Simulation summary

* rhombohedral Al₄C₃(112̄0) slab (R3̄m, No. 166), film thickness 8.3 Å: LDA γ_surf 2.1 J/m²
* ZnTe (F-43m), (110) surface, 10.7 Å film: SCAN valence band maximum below the vacuum level 5.3 eV; vs experiment: ionisation energy = 5.76 eV ((110) face)
* TiS₂ (P3̄m1, No. 164), atomically thin sheet, 2 ML: vdW-DF2 (remark: doubtful: the average over energy may be far from the value at the Fermi level itself, and can even change the other way) near-Fermi-level density of states (DOS, window half-width ≈ 0.2 eV) 0.121 states/eV per atom
* YSc2InN4 (I-4m2), (100) surface, 9.3 Å film: revTPSS (remark: doubtful: it includes the strain energy of another functional's geometry) γ_surf 1.0 J/m²